{"compound": "ordered SnS₀.₂₅Se₀.₇₅", "space_group": "Pm, no. 6", "system": "-1% uniaxial strain along [001]", "method": "rev-vdW-DF2", "E(ε) − E(0) [meV/atom]": 0.467, "tension-positive uniaxial stress [GPa]": -0.542}
{"compound": "TiSi₂C₃", "space_group": "I4̄m2, no. 119", "system": "+1% biaxial strain in the (001) plane", "method": "HSEsol", "calculated VBM–CBM gap [eV]": 1.6}
{"compound": "Ag₃KSe₂", "space_group": "C2/m, no. 12", "system": "+2.4% biaxial strain in the (010) plane, other dimensions held", "method": "PBEsol", "E(ε) − E(0) [meV/atom]": 5.889, "half-trace of the in-plane stress tensor (compression negative) [GPa]": 1.616}
{"compound": "TiSiC2", "space_group": "P3m1", "system": "-1% uniaxial strain along [0001]", "method": "HSE06", "calculated minimum vertical band gap [eV]": 1.683}
{"compound": "ordered MgS₀.₆Se₀.₄", "space_group": "R3m, no. 160", "method": "MACE-MPA-0 (machine-learned potential)", "formation enthalpy [eV per atom]": -1.3}
{"compound": "ZnCdMgO₃", "space_group": "P3̄m1, no. 164", "system": "P-3m1 order with 33% unlike pairs", "method": "SevenNet-l3i5 (machine-learned potential)", "VRH shear modulus G [GPa]": 56.80, "isotropic Young's modulus in the Voigt–Reuss–Hill (VRH) scheme [GPa]": 151.2, "maximum phonon frequency at Γ (simulation cell) [cm⁻¹]": 543.2, "energy difference ΔE with respect to the P3m1 ordered configuration [meV/atom]": -0.429}
{"compound": "Sn₂Si₃C₄Ge", "space_group": "Cm, no. 8", "method": "r2SCAN+rVV10", "V/N [Å³/atom]": 14}
{"compound": "Ni₄HfSrSi₄", "space_group": "C2/m, no. 12", "system": "+1.5% biaxial strain in the (010) plane", "method": "PBEsol", "longest Hf bond length in the first coordination shell [Å]": 3.107, "strain perpendicular to the (010) plane [%]": -1.294}
{"compound": "ScGe₂SbTe₅", "space_group": "P3m1, no. 156", "system": "-3% biaxial strain in the (0001) plane", "method": "LDA", "E(ε) − E(0) [meV/atom]": 15.64, "half-trace of the in-plane stress tensor (compression negative) [GPa]": -3.078}
{"compound": "wurtzite AlSb", "method": "LDA", "V/N [Å³/atom]": 29, "experiment": "AlSb (F-43m): volume = 28.86 Å³/atom (diffraction)"}
{"compound": "ordered GaP₀.₅As₀.₅", "space_group": "F4̄3m, no. 216", "method": "PBEsol", "V/N [Å³/atom]": 21}
{"compound": "RuBi2FeO6", "space_group": "C2/m", "method": "PBEsol", "D(E) averaged from about 0.2 eV below to about 0.2 eV above E_F [states/eV per atom]": 0.626, "spin polarisation near the Fermi level [%]": -33.52}
{"compound": "SnZrPbSrO₆", "space_group": "I4̄, no. 82", "method": "PBEsol", "formation enthalpy [eV per atom]": -2.5}
{"compound": "HgZnS2", "space_group": "P3m1", "method": "LDA", "cell parameter a [Å]": 3.906, "unit cell dimension c [Å]": 32.67, "density [g/cm3]": 6.349, "mean NN distance [Å]": 2.370}
{"compound": "layered Li2MnO3", "space_group": "C2/m", "system": "at 9 GPa", "method": "LDA", "cell parameter a [Å]": 4.743, "lattice parameter b [Å]": 8.207, "unit cell dimension c [Å]": 4.790, "density [g/cm3]": 4.411, "mean NN distance [Å]": 1.893, "shortest Mn–X distance (X in the first shell) [Å]": 1.859, "experiment": "Li2MnO3 (C2/m): a = 4.937, b = 8.532, c = 5.03 Å (diffraction, on the paper's own axes); Li2MnO3 (monoclinic, C2/m) at ambient pressure: density = 3.9 g/cm³"}
{"compound": "TiSiO₄", "space_group": "F4̄3m, no. 216", "system": "on the lattice of ZrSiO4", "method": "PBEsol", "incompressibility [GPa]": 65}
{"compound": "MgO", "system": "+1.5% uniaxial strain along [110]", "method": "CHGNet 0.3.0 (machine-learned potential)", "V/N [Å³/atom]": 10, "experiment": "unstrained MgO (Fm-3m): volume = 9.33 Å³/atom (298 K, diffraction)"}
{"compound": "Nb₂ZrHfN₄", "space_group": "Pmmm, no. 47", "system": "+0.75% biaxial strain in the (100) plane", "method": "PBE", "cell parameter a [Å]": 3.151, "lattice parameter b [Å]": 4.528, "unit cell dimension c [Å]": 6.412, "density [g/cm3]": 9.285, "mean NN distance [Å]": 2.238, "shortest Zr–X distance (X in the first shell) [Å]": 2.264}
{"compound": "BiOBr", "space_group": "Pnma, no. 62", "system": "+1.5% biaxial strain in the (001) plane", "method": "PET-OMat-S (machine-learned potential)", "V/N [Å³/atom]": 24, "experiment": "unstrained BiOBr (P4/nmm): volume = 20.64 Å³/atom (diffraction)"}
{"compound": "L12 Au₃Li", "method": "PBEsol", "D(E) averaged from about 0.2 eV below to about 0.2 eV above E_F [states/eV per atom]": 0.305, "⟨v_F⟩ [10⁵ m/s]": 7.339, "direction-averaged ω_p [eV]": 6.133, "orientation-averaged ρλ product [10⁻¹⁶ Ω m²]": 13.19}
{"compound": "Ni₂La₂I", "space_group": "P6̄m2, no. 187", "system": "-0.75% biaxial strain in the (11-20) plane", "method": "MACE-MPA-0 (machine-learned potential)", "V/N [Å³/atom]": 26}
{"compound": "ZrAl₂SrO₆", "space_group": "R32, no. 155", "method": "PET-OMAD-S (machine-learned potential)", "V/N [Å³/atom]": 10}
{"compound": "HfCo2", "space_group": "Fd-3m", "method": "PBEsol", "density [g/cm3]": 12.74, "mean NN distance [Å]": 2.528, "cell parameter a [Å]": 6.760, "average distance from the Hf site to its 16 nearest neighbors [Å]": 2.834, "experiment": "a = 6.898 Å (diffraction)"}
{"compound": "WTaCN", "space_group": "Pmm2, no. 25", "system": "on the lattice of TaNbCN", "method": "PBE", "D(E) averaged from about 0.2 eV below to about 0.2 eV above E_F [states/eV per atom]": 0.134}
{"compound": "MgGaInO₄", "space_group": "R3m, no. 160", "method": "CHGNet 0.3.0 (machine-learned potential)", "V/N [Å³/atom]": 12}
{"compound": "In₃P₂Sb", "space_group": "Imm2, no. 44", "method": "BLYP", "softest optical mode frequency at q = 0 (negative if unstable) [cm⁻¹]": 50.60}
{"compound": "CaGa2", "space_group": "P63/mmc", "system": "+2% biaxial strain in the (0001) plane, other dimensions held", "method": "PET-OMat-S (machine-learned potential)", "softest optical mode frequency at q = 0 (negative if unstable) [cm⁻¹]": 97.64}
{"compound": "SnHfSr₂S₆", "space_group": "P4/mmm, no. 123", "system": "at 2.5 GPa", "method": "rSCAN", "calculated VBM–CBM gap [eV]": 0.0}
{"compound": "CoAgB2", "space_group": "Amm2", "method": "r2SCAN", "D(E) averaged from about 0.2 eV below to about 0.2 eV above E_F [states/eV per atom]": 0.379, "⟨v_F⟩ [10⁵ m/s]": 3.190}
{"compound": "SnGaSrH", "space_group": "P3m1, no. 156", "method": "PET-OMAD-S (machine-learned potential)", "V/N [Å³/atom]": 21, "experiment": "volume = 22.59 Å³/atom (diffraction)"}
{"compound": "SnNi₂", "space_group": "P6₃/mmc, no. 194", "method": "SCAN", "remark": "doubtful: it includes the strain energy of another functional's geometry", "formation enthalpy [eV per atom]": -0.1}
{"compound": "NbOCl₃", "space_group": "P4₂/mnm, no. 136", "method": "LDA", "calculated VBM–CBM gap [eV]": 2.4}